Calculated properties

compound	space group	case	experiment	functional	remark	net spin moment [μB per atom]
AlFe₃	Fm3̄m	-	saturation moment per atom = 1.3 μB	HSE06	doubtful: the run may have ended in a false, metastable or unconverged electronic or spin state	2.04
Co₆Ge₄Ni	P3m1	-	-	PBEsol	-	0.27
CoPt₂Sc₃	P4/mmm	at p = 8 GPa	-	PBEsol+SOC	doubtful	0.05
CoFeSiTi	F4̄3m	-	saturation moment per atom = 0.3108 μB (magnetometry)	optB86b-vdW	-	0.25
Nb4Mn3Fe	Pmmm	-	-	PBEsol	-	0.08
CoO₂S₂Sr₂Zn	P3m1	at the lattice parameters of Sr₂CoZnO₂Se₂	-	LDA	-	0.38
MnN₂O₈Sr₂	C2/m	-	-	optPBE-vdW	-	0.38
GdScSi	I4/mmm	ε_biax = +4.5% in the (001) plane	-	PBEsol	-	2.62
Se₄Te₂V₃	P6̄m2	-	-	r2SCAN+D3(BJ)	-	0.35
AcCoO₆Ru	P312	-	-	HSE06	-	0.22
ErIrSi₃	I4mm	+0.8% axial strain in the [001] direction	-	MGGAC	-	0.53
CsGdS₂	P6₃/mmc	-	-	PBEsol	-	1.75
Co₃Ga₂	P4/mmm	-	-	PBEsol	doubtful	0.41
AlFe₅Ga₂	I4/mmm	magnetic ordering: ferromagnetic	-	rMS-RPBEl	doubtful: it relaxed to a cell whose proportions differ from the given one's by over 8%	1.38
Ca₂GaIrO₆	C2/m	ε_biax = +0.75% in the (010) plane	-	GAM	-	0.20
MnCoCdSi	P4mm	-	-	WC	-	0.63
O₈Ti₃V	Immm	ε_biax = -1.5% in the (100) plane	-	PBEsol	-	0.08
FeSnPb	Ima2	spins ferromagnetic	-	rMS-RPBEl	-	0.88
Co2Ni3Pt5Cu6	P1	P1 order with 59% unlike pairs	-	BEEF-vdW	-	0.37
Ni₅Pd	P6̄2m	-	-	LDA	-	0.59
Se₆TlU₂	Immm	ε_biax = +2.4% in the (001) plane	-	HSE06	doubtful: the cells may be in different spin or electronic states, so their differences needn't come from the stated change	0.40
ZrCo5NiGe6	Cmm2	+2% biaxial strain in the (010) plane, other dimensions held	-	PBEsol	-	0.02
PrPtPdIn	P63mc	-	-	PBEsol	-	0.55
orthorhombic CuGeO₃	-	-	-	rev-vdW-DF2	-	0.19
MnPt₂	C2/m	-	-	optPBE-vdW	-	0.00
InNi₆Zn	P6̄m2	-	-	AM05	-	0.22
CoFe₆Mn₃Ni₆	I4mm	+3% axial strain in the [001] direction	-	HSE06	-	2.22
BaFeO₆Pt	P3̄1c	at the lattice parameters of BaRuPtO₆	-	HSE06	-	0.22
CoFeRu₄Sc₆	P4/mmm	+1% axial strain in the [100] direction	-	r²SCAN	-	0.21
La₂LiO₆Os	P2₁/c	-	-	r²SCAN	-	0.30
Cd₄MnPd₅	P4/mmm	-	-	r²SCAN	not the ground state	0.45
FeHfInRh	F4̄3m	at the lattice parameters of HfFeRhAl	-	HSE06	-	0.00